{"compound": "pyrite-type CdSe2", "space_group": "Pa-3", "system": "temperature: 300", "method": "r2SCAN+rVV10", "max. principal κL (300 K, BTE, r2SCAN) [W/(m·K)]": 1.69, "isotopically pure average lattice thermal conductivity at 300 K (r2SCAN, BTE) [W/(m·K)]": 1.70, "Γ_4ph/Γ_total of heat-carrying phonons at 300 K (r2SCAN, BTE) [%]": 11.9, "phonon mean-free-path at a normalised accumulated thermal conductivity of 0.5 at 300 K (Peierls–Boltzmann equation, r²SCAN) [nm]": 25.8, "lattice contribution to the thermal conductivity along a at 300 K (Boltzmann transport, r2SCAN functional) [W/(m·K)]": 1.69, "lattice thermal conductivity along the b axis at 300 K (BTE, r2SCAN) [W/(m·K)]": 1.69}
{"compound": "BeGeOs", "space_group": "I4mm, tetragonal", "system": "temperature: 300", "method": "r2SCAN", "max. principal κL (300 K, BTE, r2SCAN) [W/(m·K)]": 30.36, "isotopically pure average lattice thermal conductivity at 300 K (r2SCAN, BTE) [W/(m·K)]": 32.31, "Γ_4ph/Γ_total of heat-carrying phonons at 300 K (r2SCAN, BTE) [%]": 9.0, "phonon mean-free-path at a normalised accumulated thermal conductivity of 0.5 at 300 K (Peierls–Boltzmann equation, r²SCAN) [nm]": 62.6, "lattice contribution to the thermal conductivity along a at 300 K (Boltzmann transport, r2SCAN functional) [W/(m·K)]": 30.36, "lattice thermal conductivity along the b axis at 300 K (BTE, r2SCAN) [W/(m·K)]": 30.36}
{"compound": "GeSnTe2", "space_group": "R3m, rhombohedral", "method": "r2SCAN", "max. principal κL (300 K, BTE, r2SCAN) [W/(m·K)]": 1.50}
{"compound": "α-lithium metaaluminate", "system": "temperature: 300, grain: 20", "method": "r2SCAN", "max. principal κL (300 K, BTE, r2SCAN) [W/(m·K)]": 30.40, "isotopically pure average lattice thermal conductivity at 300 K (r2SCAN, BTE) [W/(m·K)]": 24.86, "Γ_4ph/Γ_total of heat-carrying phonons at 300 K (r2SCAN, BTE) [%]": 15.3, "phonon mean-free-path at a normalised accumulated thermal conductivity of 0.5 at 300 K (Peierls–Boltzmann equation, r²SCAN) [nm]": 15.9, "lattice contribution to the thermal conductivity along a at 300 K (Boltzmann transport, r2SCAN functional) [W/(m·K)]": 30.40, "lattice thermal conductivity along the b axis at 300 K (BTE, r2SCAN) [W/(m·K)]": 30.40, "experiment": "LiAlO2 (P41212): thermal conductivity = 13.5 W/(m K) (300 K, experimental value quoted from Ortiz et al.)"}
{"compound": "CeNiPb", "space_group": "F-43m", "system": "temperature: 300", "method": "r2SCAN", "max. principal κL (300 K, BTE, r2SCAN) [W/(m·K)]": 7.31, "isotopically pure average lattice thermal conductivity at 300 K (r2SCAN, BTE) [W/(m·K)]": 7.36, "Γ_4ph/Γ_total of heat-carrying phonons at 300 K (r2SCAN, BTE) [%]": 9.5, "phonon mean-free-path at a normalised accumulated thermal conductivity of 0.5 at 300 K (Peierls–Boltzmann equation, r²SCAN) [nm]": 36.0, "lattice contribution to the thermal conductivity along a at 300 K (Boltzmann transport, r2SCAN functional) [W/(m·K)]": 7.31, "lattice thermal conductivity along the b axis at 300 K (BTE, r2SCAN) [W/(m·K)]": 7.31}
{"compound": "BiGeTe3", "space_group": "R-3, rhombohedral", "system": "temperature: 300", "method": "r2SCAN+rVV10", "max. principal κL (300 K, BTE, r2SCAN) [W/(m·K)]": 2.36, "isotopically pure average lattice thermal conductivity at 300 K (r2SCAN, BTE) [W/(m·K)]": 1.84, "Γ_4ph/Γ_total of heat-carrying phonons at 300 K (r2SCAN, BTE) [%]": 8.2, "phonon mean-free-path at a normalised accumulated thermal conductivity of 0.5 at 300 K (Peierls–Boltzmann equation, r²SCAN) [nm]": 37.8, "lattice contribution to the thermal conductivity along a at 300 K (Boltzmann transport, r2SCAN functional) [W/(m·K)]": 2.36, "lattice thermal conductivity along the b axis at 300 K (BTE, r2SCAN) [W/(m·K)]": 2.36}
{"compound": "Ga3InN4", "space_group": "Cmc2_1, orthorhombic", "method": "r2SCAN", "max. principal κL (300 K, BTE, r2SCAN) [W/(m·K)]": 74.03}
{"compound": "BaS4Sn3", "space_group": "Pm, monoclinic", "method": "r2SCAN+rVV10", "max. principal κL (300 K, BTE, r2SCAN) [W/(m·K)]": 1.57}
{"compound": "GaPSZn", "space_group": "R3m, rhombohedral", "system": "temperature: 300, grain: 20", "method": "r2SCAN", "max. principal κL (300 K, BTE, r2SCAN) [W/(m·K)]": 33.10, "isotopically pure average lattice thermal conductivity at 300 K (r2SCAN, BTE) [W/(m·K)]": 32.67, "Γ_4ph/Γ_total of heat-carrying phonons at 300 K (r2SCAN, BTE) [%]": 10.7, "phonon mean-free-path at a normalised accumulated thermal conductivity of 0.5 at 300 K (Peierls–Boltzmann equation, r²SCAN) [nm]": 415.9, "lattice contribution to the thermal conductivity along a at 300 K (Boltzmann transport, r2SCAN functional) [W/(m·K)]": 30.31, "lattice thermal conductivity along the b axis at 300 K (BTE, r2SCAN) [W/(m·K)]": 30.31}
{"compound": "AgAl2SbTe2", "space_group": "I-4m2", "system": "temperature: 300", "method": "r2SCAN+rVV10", "max. principal κL (300 K, BTE, r2SCAN) [W/(m·K)]": 3.78, "isotopically pure average lattice thermal conductivity at 300 K (r2SCAN, BTE) [W/(m·K)]": 2.99, "Γ_4ph/Γ_total of heat-carrying phonons at 300 K (r2SCAN, BTE) [%]": 27.3, "phonon mean-free-path at a normalised accumulated thermal conductivity of 0.5 at 300 K (Peierls–Boltzmann equation, r²SCAN) [nm]": 25.5, "lattice contribution to the thermal conductivity along a at 300 K (Boltzmann transport, r2SCAN functional) [W/(m·K)]": 3.78, "lattice thermal conductivity along the b axis at 300 K (BTE, r2SCAN) [W/(m·K)]": 3.78}
{"compound": "AuLi2TaTe4", "space_group": "P-42m, tetragonal", "system": "temperature: 300", "method": "r2SCAN", "max. principal κL (300 K, BTE, r2SCAN) [W/(m·K)]": 3.63, "isotopically pure average lattice thermal conductivity at 300 K (r2SCAN, BTE) [W/(m·K)]": 2.15, "proportion of the scattering of heat-conducting phonons due to four-phonon processes at 300 K with the r²SCAN meta-GGA [%]": 40, "phonon mean-free-path at a normalised accumulated thermal conductivity of 0.5 at 300 K (Peierls–Boltzmann equation, r²SCAN) [nm]": 83.2, "lattice contribution to the thermal conductivity along a at 300 K (Boltzmann transport, r2SCAN functional) [W/(m·K)]": 1.39, "lattice thermal conductivity along the b axis at 300 K (BTE, r2SCAN) [W/(m·K)]": 1.39}
{"compound": "Mg3S4V", "space_group": "R-3m, rhombohedral", "system": "temperature: 300", "method": "r2SCAN+rVV10", "remark": "without scattering by spins", "max. principal κL (300 K, BTE, r2SCAN) [W/(m·K)]": 11.01, "isotopically pure average lattice thermal conductivity at 300 K (r2SCAN, BTE) [W/(m·K)]": 10.80, "lattice contribution to the thermal conductivity along a at 300 K (Boltzmann transport, r2SCAN functional) [W/(m·K)]": 11.01, "lattice thermal conductivity along the b axis at 300 K (BTE, r2SCAN) [W/(m·K)]": 11.01, "c-axis phonon thermal conductivity κph at T = 300 K (Boltzmann transport equation, r²SCAN meta-GGA) [W/(m·K)]": 9.29}